Within DFT (PBEsol), Ag2InGaSeTe3 in Cm (Cm order with 67% unlike pairs) is found to have a calculated band gap of 0.00 eV.
Within rev-vdW-DF2, Al2CuInO5 in P3m1, no. 156 (on the lattice of Sc2CuInO5) is found to have a calculated band gap of 0.00 eV.
Within DFT (PBEsol), SnHg3STe3 in P3m1 is found to have a calculated band gap of 0.00 eV.
Within evGW@r2SCAN, Ga2SSe2 in C2/m is found to have a calculated band gap of 1.21 eV.
Na2Se4SiSr in I-42m, no. 121 was studied in HSE12s, where its calculated band gap equals 3.23 eV.
Co3Ga2Zn2 in R-3m (on the lattice of Co3Ga2Al2) was studied in DFT (PBEsol), where its calculated band gap equals 0.00 eV.
Se3Y2 in R-3, no. 148 was studied in TASK, where its calculated band gap equals 3.01 eV.
Within LAK, IrSn2 in Fm-3m (+0.8% biaxial strain in the (001) plane) is found to have a calculated band gap of 0.00 eV. When unstrained IrSn2 (Fm-3m) is measured, the band gap is 0 eV (a metal, no gap).
Within PBEsol+DMFT, RuS2 in P4_2/mnm, no. 136 is found to have a calculated band gap of 0.00 eV. Experiment gives RuS2 (Pa-3) a band gap of 1.3 eV (single crystal, optical).
LuSnZn in P6_3/mmc, no. 194 was studied in DFT (PBEsol), where its calculated band gap equals 0.00 eV.
Within LDA (VWN), GePtTi in P4/nmm, no. 129 (+2.25% biaxial strain in the (001) plane) is found to have a calculated band gap of 0.00 eV.
Within r2SCAN meta-GGA, Co2AlSn2 in P-3m1 (+2% biaxial strain in the (10-10) plane) is found to have a calculated band gap of 0.00 eV.
Within HISS, C12F8N4O2 in C2/m is found to have a calculated band gap of 2.55 eV.
NbSi4Ti2V in Pmmm, no. 47 (-4.5% biaxial strain in the (010) plane, other dimensions held) was studied in r2SCAN meta-GGA, where its calculated band gap equals 0.00 eV.
W3Mo2Ru3 in Pm (at 15 GPa) was studied in DFT-LDA, where its calculated band gap equals 0.00 eV.
Within rMS-RPBEl, purple plague (Al2Au) (+4.5% shear strain between [001] and [110]) is found to have a calculated band gap of 0.00 eV. In experiments on unstrained Al2Au (Fm-3m), the band gap is 0 eV (a metal, no gap).
Within PBEsol+D3, C6H6Se6 in P2_1/c, no. 14 is found to have a calculated band gap of 1.92 eV.
Ba2BiCu2Sb in P-4m2, no. 115 was studied in BEEF-vdW, where its calculated band gap equals 0.00 eV.
AlGaNAs in Pmm2 (Pmm2 order with 67% unlike pairs) was studied in DFT-LDA, where its calculated band gap equals 0.00 eV.
Within r2SCAN meta-GGA, Y3ZnGa2 in I4/mmm (-3% biaxial strain in the (001) plane) is found to have a calculated band gap of 0.00 eV.
Within HSE06 hybrid DFT, Mg2Hg2ZnS5 in R3m is found to have a calculated band gap of 1.51 eV.
CdHgS6Zn4 in P3m1, no. 156 was studied in DFT (PBEsol), where its calculated band gap equals 0.73 eV.
Within HSE06 hybrid DFT, AlCuGa4Te8 in P-42m, no. 111 (-1.5% uniaxial strain along [001]) is found to have a calculated band gap of 1.07 eV.
MgPb2Se3 in Immm, no. 71 (+1% biaxial strain in the (001) plane) was studied in HSE06 hybrid DFT, where its calculated band gap equals 1.15 eV.